According to r²SCAN0, La3Ni (Pnma) has a volume of 32.1 Å³ per atom.
According to SCAN, K2PdSe10 (Pbam) has a volume of 29.9 Å³ per atom.
At the HSE06+D3 level, orthorhombic SeSn (Pnma) shows a computed least direct gap of 0.90 eV. Experimentally, SeSn (Pnma) has a smallest direct gap of 1.07 eV (orthorhombic (GeS-type, Pnma), single crystal, 20 K, photoreflectance).
At the HSE06 level, C-type O3Sc2 shows a computed least direct gap of 5.71 eV. Measurements on it find a band gap of 6.0 eV (approximate).
According to r²SCANh, natisite-type GeLi2O5Ti has a computed band gap of 5.16 eV.
According to HSEsol, A15 IrNb3 has a net moment of 0.00 μB per atom.
At the BLYP level, Na2WO4 (Fd-3m) shows an energy of formation of -2.35 eV per atom. As measured, it has a formation enthalpy of -370.2 kcal/mol, or -2.293 eV/atom (298 K).
According to G0W0@PBE, Na2ZnGe2S6 (Cc) (on the r2SCAN structure) has a computed least direct gap of 3.90 eV. When it is measured, the band gap is 3.25 eV.
According to HSE06, L21 Ni2SnTi has an energy of formation of -0.50 eV per atom. As measured, Ni2SnTi (Fm-3m) has a formation enthalpy of -187 kJ/mol (298 K, direct reaction calorimetry).
According to MS2, F2S3SnSr2 (Pnma) has a computed least direct gap of 2.38 eV.
At the r²SCAN+rVV10 level, Ca3O6W (P2_1/c) shows an energy of formation of -3.11 eV per atom. As measured, it has a formation enthalpy of -2930 kJ/mol (298 K, thermochemical tables).
At the vdW-DF-cx level, CuMg2 (Fddd) shows a lattice constant a of 5.247 Å, a lattice constant b of 8.975 Å and a lattice constant c of 18.239 Å. Experiment gives CuMg2 (Fddd) a = 5.29, c = 18.33 Å (on the paper's own axes).